| compound | symmetry | case | method | remark | result | experiment |
|---|---|---|---|---|---|---|
| YScAu2Ge2 | P3m1 | +1.6% biaxial strain in the (0001) plane | r2SCAN | without LO-TO splitting | top optical phonon 231 cm-1 | - |
| Li2ZrP2 | P-3m1 | - | r2SCAN | - | calculated band gap 0.00 eV | - |
| In3AlN4 | P-43m | +1% biaxial strain in the (001) plane | r2SCAN+rVV10 | - | calculated band gap 0.80 eV | - |
| CrIr5 | Cmmm | - | PBEsol | - | energy of formation -0.14 eV/atom | - |
| Mg3Cu2In | P4/mmm | - | HSE06 | - | density of states within about 0.2 eV of the Fermi level 0.273 states/eV per atom | - |
| Sc3Zn2Ga | P-3m1 | ε_biax = -1.6% in the (0001) plane | PET-OMat-S (machine-learned potential) | - | volume 18.4 Å³/atom | - |
| ordered Zr0.5Ti0.5VS4 | C2/m | - | LDA | - | net moment 0.11 μB/atom | - |
| InScAl3N5 | R3m | +2.4% uniaxial strain along [0001] | LDA | - | calculated band gap 1.43 eV | - |
| Sc2LiGa3 | P3m1 | - | PBEsol | - | bulk modulus 75 GPa | - |
| InCu3 | P-6m2 | - | vdW-DF-C09 | - | energy of formation 0.27 eV/atom | - |
| NaBa2AgBr6 | R3 | - | r2SCAN | - | volume 34.8 Å³/atom | - |
| MoRu2 | C2/c | - | MACE-MPA-0 (machine-learned potential) | - | energy of formation 0.01 eV/atom | - |
| NbPd3Zn2 | P4/mmm | - | r2SCAN | - | density of states within about 0.2 eV of the Fermi level 0.378 states/eV per atom; Drude plasma energy (mean over directions) 5.248 eV; Drude plasma energy (in the basal plane) 5.400 eV; Drude plasma energy (along c) 4.930 eV; resistivity times mean free path, ρλ (mean over directions) 11.92 10⁻¹⁶ Ω m²; resistivity times mean free path, ρλ (in the basal plane) 11.08 10⁻¹⁶ Ω m² | - |
| Ag4RhCu | I422 | lattice parameters set to Mg4RhCu values | PBEsol | - | lowest optical phonon at the zone centre (negative if imaginary) 27.87 cm⁻¹ | - |
| LiScTe2 | R-3m | - | r2SCAN-L | - | energy of formation -1.32 eV/atom | - |
| TaV2N3 | P4/mmm | - | HSE06 | - | bulk modulus 302 GPa | - |
| AsSeBr | P3m1 | - | rev-vdW-DF2 | - | elastic constant C13 13.07 GPa; elastic constant C33 32.88 GPa; elastic constant C44 11.16 GPa; Poisson's ratio (Hill average) 0.256 | - |
| 3R-MoSe2 | - | -1.6% [0001] uniaxial strain | rev-vdW-DF2 | - | lowest optical phonon at the zone centre (negative if imaginary) 166.0 cm⁻¹; mean lattice thermal conductivity at 300 K 28.47 W/(m K); lattice thermal conductivity across the c axis at 300 K 40.61 W/(m K); lattice thermal conductivity along the c axis at 300 K 4.194 W/(m K); mean lattice thermal conductivity at 300 K with a single isotope of each element 31.09 W/(m K) | unstrained MoSe2 (P63/mmc): thermal conductivity = 2.5 W/(m K) (along c, 295 K, time-domain thermoreflectance), thermal conductivity = 35 W/(m K) (in the basal plane, 295 K, time-domain thermoreflectance) |
| Zn2SSe | P3m1 | -0.5% biaxial strain in the (0001) plane | DD-RSH-CAM | - | calculated smallest direct gap 3.140 eV | - |
| AcLaTl2Se2S2 | P2/m | [010], [100] shear strain component = +0.75% | r2SCAN-L | - | calculated band gap 2.17 eV | - |
| BeO | F-43m | +2% biaxial strain in the (110) plane | SevenNet-0 (machine-learned potential) | - | volume 7.2 Å³/atom | unstrained BeO (P63mc): volume = 6.90 Å³/atom (diffraction) |
| anti-CdI2-type Ti2O | P-3m1 | +2% [1-100] uniaxial strain | r2SCAN | - | density of states within about 0.2 eV of the Fermi level 0.324 states/eV per atom; mean Fermi velocity 4.179 10⁵ m/s; energy relative to the unstrained cell 4.284 meV/atom; uniaxial stress, positive in tension 5.708 GPa | - |
| anti-rutile Ti2N | - | - | r2SCAN | - | volume 12.3 Å³/atom | volume = 12.37 Å³/atom (diffraction) |
| RbSrSbCl6 | P312 | lattice parameters set to RbCaSbCl6 values | HSE06 | - | lowest optical phonon at the zone centre (negative if imaginary) 17.64 cm⁻¹ | - |